monoclinic BiRuSe (No. 14) by SCAN → theoretical smallest direct gap 0.649 eV
tetragonal Al₄Ge (No. 87) by LDA → lowest optical phonon at the zone centre (negative if imaginary) 107.3 cm⁻¹
monoclinic NaK₂RbBr₄ (No. 10), +3% equibiaxial strain in (001) by r2SCAN+D3(BJ)-ATM → volume 35.3 Å³/atom
zinc blende CoN, under 3 GPa by rSCAN → density of states within about 0.2 eV of the Fermi level 0.707 states/eV per atom, mean Fermi velocity 5.055 10⁵ m/s
cubic OsNbLiGe (No. 216) by LDA → bulk modulus 207 GPa
hexagonal CuNaSe (No. 194) by r²SCAN → formation energy -0.75 eV/atom
ZrW3B4 (Pmm2) by HSE06 → density of states within about 0.2 eV of the Fermi level 0.269 states/eV per atom
B2 CuPd (No. 221) by EAM (force field) → volume 13.7 Å³/atom [measured: volume 13.34 Å³/atom (diffraction)]